Calculated properties

At the WC level, Fe incorporated on the Al sublattice in L12 trinickel aluminide (dopant: Fe, 25%) shows a density of states within about 0.4 eV of the Fermi level of 0.842 states/eV per atom, a spin polarisation near the Fermi level of -33.46 %, a net spin moment of the cell of 7.278 μB and a largest spin moment on one atom of 2.862 μB.
At the HSE06+D3(BJ) level, a sheet of TiTe2 in P63mc (3 layers) shows a calculated band gap of 0.00 eV. Experimentally, bulk TiTe2 (P-3m1) has a band gap of 0 eV (metallic, no gap).
At the DFT (r2SCAN) level, La3TiAlS7 in P63 shows a formation energy of -2.16 eV/atom.
According to vdW-DF-cx, a neutral vacant Al site (site 4 of 4) in Al₈LaCa₃ in R3m, No. 160 (vs. pure elements, 48 atoms/cell) (remark: doubtful: it includes the strain energy of another functional's geometry) has a formation energy of 1.56 eV.
According to DFT (PBEsol), Er incorporated on the Mg sublattice (4-fold site) in Nb₆Mg₃O₁₁ in P3̄m1, No. 164 (1/6 substitution) (remark: doubtful) has a net spin moment of the cell of 2.438 μB and a largest spin moment on one atom of 2.532 μB.
According to r²SCAN+D3(BJ)-ATM, the neutral Al self-interstitial in Al₃GaIn₂Sb₆ in P4̄m2, No. 115 (vs. pure elements, 24 atoms/cell) (remark: doubtful: it includes the strain energy of another functional's geometry) has a formation energy of 2.42 eV.
According to r²SCAN+D3(BJ), a sheet of ZrVSnSe6 in Cm (1 layer) has a density of states within about 0.2 eV of the Fermi level of 0.308 states/eV per atom and a largest spin moment on one atom of 1.457 μB.
At the hybrid DFT (HSE06) level, Br incorporated on the Se sublattice in a sheet of Ta₂PtS₄Se₂ (1/10 substitution) (remark: doubtful: it includes the strain energy of another functional's geometry) shows a substitution energy of 0.19 eV.
According to DFT (LDA), BaSnO₃ (barium metastannate) in R3̄c, No. 167 has a calculated band gap of 0.76 eV. Experimentally, BaSnO3 (cubic perovskite, Pm-3m) has a band gap of 3.17 eV (single crystal, 5 K, optical absorption).
According to DFT (PBEsol), neutral H at an interstitial site in CrNb₂ in I4/mmm, No. 139 (supercell of 27 atoms, under chromium-rich conditions) has a formation energy of -0.36 eV.
At the HSEsol+SOC level, BiSc₂Y₂Te₃ in Cmmm, No. 65 shows a volume of 26.9 Å³/atom.
At the DFT (r2SCAN) level, a neutral vacant Mo site (next to 1 S, 2 Se and 3 Te) in a sheet of Mo₂SSeTe₂ (supercell size: 36 atoms) (remark: doubtful) shows an ionization potential of 5.03 eV.